Calculated properties

DFT-PBEsol gives tetragonal Sr2Pd4Si3 (space group I-4m2) a calculated energy gap of 0.00 eV.
mBEEF gives tetragonal TiSnS4 (space group P-4m2) an electron effective mass of 0.60 m0.
PET-OMat-S+D3(BJ) (machine-learned potential) gives rhombohedral Sn4SO7 (space group R3) a V/N of 12.3 Å^3/atom.
DFT-PBEsol predicts that Ru2Al3Ga (space group C2) (remark: doubtful: the gap is so narrow that the bands may be crossed or inverted) has a calculated energy gap of 0.08 eV.
QSGW gives CuPN2 (space group I-42d) a calculated minimum direct band gap of 4.306 eV.
hybrid DFT (HSE06) gives rhombohedral LaAlO3 (space group R-3c) (-1% biaxial strain in the (10-10) plane) a V/N of 10.7 Å^3/atom. In the lab, unstrained LaAlO3 (R-3c) shows a volume of 11.05 Å³/atom (diffraction).
DFT (r2SCAN) predicts that orthorhombic Rh3Au (space group Cmmm) has a density of 14.30 g/cm3, an average distance from each atom to its closest neighbor of 2.743 Å, an a-axis lattice constant of 5.512 Å, a cell parameter along the b axis of 7.714 Å, a cell parameter along the c axis of 2.761 Å and an average Rh-site bond length (12 nearest neighbors) of 2.748 Å.
DFT-PBEsol gives trigonal Co2Pt (space group P-3m1) an a-axis lattice constant of 2.615 Å, a cell parameter along the c axis of 6.224 Å, a density of 14.10 g/cm3, an average distance from each atom to its closest neighbor of 2.469 Å, a minimum first-shell coordination distance d_min of Co of 2.397 Å and a maximum distance from Co to its first-shell neighbors of 2.652 Å.
r2SCAN+D3(BJ) gives orthorhombic W3MoS8 (space group Imm2) (-1% biaxial strain in the (010) plane) (remark: doubtful) an electron effective mass of 0.56 m0.
DFT (r2SCAN) predicts that triclinic Ag5Sn2 (space group P-1) (+0.8% biaxial strain in the (010) plane) has an a-axis lattice constant of 5.170 Å, a cell parameter along the b axis of 5.094 Å, a cell parameter along the c axis of 5.477 Å, a density of 9.430 g/cm3, an average distance from each atom to its closest neighbor of 2.902 Å and a minimum first-shell coordination distance d_min of Ag of 2.890 Å.
vdW-DF3-opt1 gives triclinic C12H10I2ZnN2O4 (space group P-1) an electron effective mass of 2.63 m0.
DFT (r2SCAN) predicts that Cu8SnGe (space group P422) has an a-axis lattice constant of 4.880 Å, a cell parameter along the c axis of 5.902 Å, a density of 8.266 g/cm3, an average distance from each atom to its closest neighbor of 2.432 Å, a minimum first-shell coordination distance d_min of Cu of 2.388 Å and a maximum distance from Cu to its first-shell neighbors of 2.763 Å.
hybrid DFT (HSE06) gives tetragonal PbMoO4 (space group I41/amd) a calculated minimum direct band gap of 4.168 eV, a G_Hill of 17.93 GPa, a modulus of elasticity (Hill average) of 49.26 GPa, a stiffness matrix element C11 of 105.4 GPa, a stiffness matrix element C12 of 27.46 GPa and a stiffness matrix element C13 of 48.53 GPa. As measured, PbMoO4 (I41/a) has a Young's modulus of 66 GPa. As measured, PbMoO4 (wulfenite, I41/a) has a shear modulus of 25 GPa (single crystal, 298 K, isotropic average).
PET-MAD-S 1.6 (machine-learned potential) predicts that trigonal SrHg2P2 (space group P-3m1) has a K_0 of 54 GPa.
DFT-PBEsol predicts that triclinic CoNi2Sn8 (space group P-1) has a V/N of 21.3 Å^3/atom.
rev-vdW-DF2 predicts that monoclinic MnPtO4 (space group C2/m) (remark: doubtful) has an electron effective mass of 1.70 m0.
vdW-DF2 predicts that monoclinic Ti10PdPt (space group C2/m) has a D(E) averaged from about 0.4 eV below to about 0.4 eV above E_F of 1.585 states/eV per atom.
B3PW91 predicts that monoclinic Cs3RhF6 (space group C2/m) (-1% uniaxial strain along [010]) has a calculated minimum direct band gap of 4.817 eV.
rVV10 gives triclinic C10H10FeN4O10 (space group P-1) (at 1.5 GPa) a V/N of 9.2 Å^3/atom. Measurements on C10H10FeN4O10 (P-1) at ambient pressure find a volume of 10.39 Å³/atom (298 K, diffraction).
B3LYP gives C6H23N3NiO7Te (space group P-1) a calculated energy gap of 3.20 eV.
DFT-PBEsol predicts that chalcopyrite AgGaS2 (space group I-42d) (+3% uniaxial strain along [100]) has a strain energy of 2.357 meV atom⁻¹ and an axial stress under uniaxial loading (tensile positive) of 1.273 GPa.
r2SCAN+rVV10 predicts that orthorhombic Lu2Co3NiSi4 (space group I212121) has a D(E) averaged from about 0.4 eV below to about 0.4 eV above E_F of 0.579 states/eV per atom.
HSE03 gives cubic RbCaH3 (space group Pm-3m) a calculated energy gap of 4.22 eV.
DFT-PBEsol gives triclinic NaSbTe2 (space group P1) (P1 order with 58% unlike pairs) a V/N of 31.0 Å^3/atom.